{"formula": "monoclinic LiNdP4O12", "sg": "No. 15", "xc": "r²SCAN", "remark": "4f levels left out", "energy above the hull (EAH) [meV atom⁻¹]": 0.0, "density ρ [g/cm³]": 3.38, "expt.": "density = 3.4 g/cm³ (monoclinic)"}
{"formula": "monoclinic GdV2O4", "sg": "No. 5", "xc": "r2SCAN+U", "bulk modulus [GPa]": 174}
{"formula": "tetragonal BaRhAuSb2", "sg": "No. 129", "xc": "r2SCAN+rVV10", "position of the reflectivity dip [nm]": 530, "reflectance at the dip [%]": 39}
{"formula": "tetragonal TiPd12Bi3", "sg": "No. 123", "xc": "r²SCAN", "per-atom electron population of the occupied Bi(6p) states": 3.0, "centroid of the occupied Bi 6p PDOS (E_F = 0) [eV]": -4.63}
{"formula": "orthorhombic CaRhIn4", "sg": "No. 51", "xc": "r²SCAN", "Re(ε) at 633 nm": -5.3, "imaginary dielectric function ε_2(633 nm)": 35}
{"formula": "NpOCl4", "sg": "I4/m", "xc": "r2SCAN+rVV10", "first-neighbor distance r(Np–O) [Å]": 2.02, "first-neighbor distance r(Np–Cl) [Å]": 2.46}
{"formula": "tetragonal Zr5Mn", "sg": "No. 123", "xc": "r²SCAN", "first-neighbor distance r(Zr–Mn) [Å]": 2.95, "closest Zr–Zr contact distance [Å]": 3.18}
{"formula": "tetragonal TiTa2Ir9", "sg": "No. 123", "xc": "r²SCAN", "per-atom electron population of the occupied Ti(3d) states": 2.8, "centroid of the occupied Ti 3d PDOS (E_F = 0) [eV]": -2.69, "per-atom electron population of the occupied Ta(5d) states": 3.9, "centroid of the occupied Ta 5d PDOS (E_F = 0) [eV]": -3.79, "per-atom electron population of the occupied Ir(5d) states": 7.9, "centroid of the occupied Ir 5d PDOS (E_F = 0) [eV]": -3.49}
{"formula": "orthorhombic TaCo", "sg": "No. 62", "xc": "r²SCAN", "first-neighbor distance r(Ta–Co) [Å]": 2.53}
{"formula": "SmCoC2", "sg": "Amm2", "xc": "r²SCAN", "Bader volume averaged over Sm sites [Å3]": 16.2, "Bader volume averaged over Co sites [Å3]": 12.6, "Bader volume averaged over C sites [Å3]": 10.7}
{"formula": "orthorhombic MgCu6Zn6", "sg": "No. 71", "xc": "r²SCAN", "Re(ε) at 633 nm": -23, "imaginary dielectric function ε_2(633 nm)": 23}
{"formula": "tetragonal TiRh5Al4", "sg": "No. 123", "xc": "r²SCAN", "Re(ε) at 633 nm": 2.0, "imaginary dielectric function ε_2(633 nm)": 17}
{"formula": "triclinic Hg6As2Br2Cl", "sg": "No. 2", "xc": "r2SCAN+rVV10", "enthalpy of formation [eV atom⁻¹]": -0.24}
{"formula": "PON", "sg": "P32", "xc": "r²SCAN", "enthalpy of formation [eV atom⁻¹]": -1.26, "expt.": "PON (alloy, I-42d): formation enthalpy = -371.7 kJ/mol (298 K, high-temperature solution calorimetry in sodium molybdate melt)"}
{"formula": "Ba3YSn2O9", "sg": "P-3m1", "xc": "r²SCAN", "per-atom electron population of the occupied Ba(5p) states": 5.9, "centroid of the occupied Ba 5p PDOS (E_F = 0) [eV]": -10.52, "per-atom electron population of the occupied Y(4d) states": 1.4, "centroid of the occupied Y 4d PDOS (E_F = 0) [eV]": -2.10, "per-atom electron population of the occupied Sn(5s) states": 0.6, "centroid of the occupied Sn 5s PDOS (E_F = 0) [eV]": -6.01}
{"formula": "orthorhombic Zr2Co", "sg": "No. 71", "xc": "r²SCAN", "first-neighbor distance r(Zr–Co) [Å]": 2.47}